Calculated properties

According to DFT (r2SCAN), wurtzite AlN in P63mc has a V/N of 10.4 Å^3/atom. Experimentally, it has a volume of 10.43 Å³/atom (diffraction).